DFT results

Q: What does r2SCAN meta-GGA give for orthorhombic ditantalum pentoxide [Cmmm] (under 6 GPa pressure)?
A: The cell volume per atom is 13.5 A^3/atom.
Measurements on Ta2O5 (Pmmm) at ambient pressure find a volume of 12.73 Å³/atom (diffraction).

Q: What does WC give for B1 lead monosulfide?
A: The cell volume per atom is 26.0 A^3/atom.
In experiments on PbS (Fm-3m), the volume is 26.15 Å³/atom (diffraction).

Q: What does PET-OMat-S (machine-learned potential) give for monoclinic CsZnInBr$_{2}$Cl$_{4}$ [C2]?
A: The cell volume per atom is 34.7 A^3/atom.

Q: What does PBEsol+U give for rhombohedral barium metatitanate [R3m] ((0001)-plane biaxial strain: +1.6%) (remark: doubtful)?
A: The cell volume per atom is 13.1 A^3/atom.
When unstrained BaTiO3 (R3m) is measured, the volume is 12.84 Å³/atom (diffraction).

Q: What does BLYP give for hexagonal CsBrF$_{2}$ [P6$_{3}$/mmc] (remark: doubtful: it relaxed to a cell whose proportions differ from the given one's by over 8%)?
A: The cell volume per atom is 33.7 A^3/atom.

Q: What does HISS+SOC give for monoclinic K$_{2}$GaAlO$_{4}$ [P2/m]?
A: The cell volume per atom is 11.4 A^3/atom.

Q: What does rVV10 give for trigonal ZrWS$_{2}$Te$_{2}$ [P3m1] (under 6 GPa pressure)?
A: The cell volume per atom is 22.0 A^3/atom.

Q: What does MS2 give for cubic ScPtSn [F-43m]?
A: The cell volume per atom is 21.4 A^3/atom.
Experiment gives ScPtSn (P-62c) a volume of 19.13 Å³/atom (diffraction).